Computed values

| Formula | Space group | Theory | Mean atomic volume [Å³/atom] | measured |
|---|---|---|---|---|
| ZrCrN (zirconium chromium nitride) | #129 | OFR2 | 12.0 | - |
| Sn5C (tin carbide) | #156 | LDA | 26.8 | - |
| D022 TaNi3 | I4/mmm | OFR2 | 11.9 | volume = 12.26 Å³/atom (diffraction) |
| Zr2TiAu | P4/mmm | AM05 | 19.3 | - |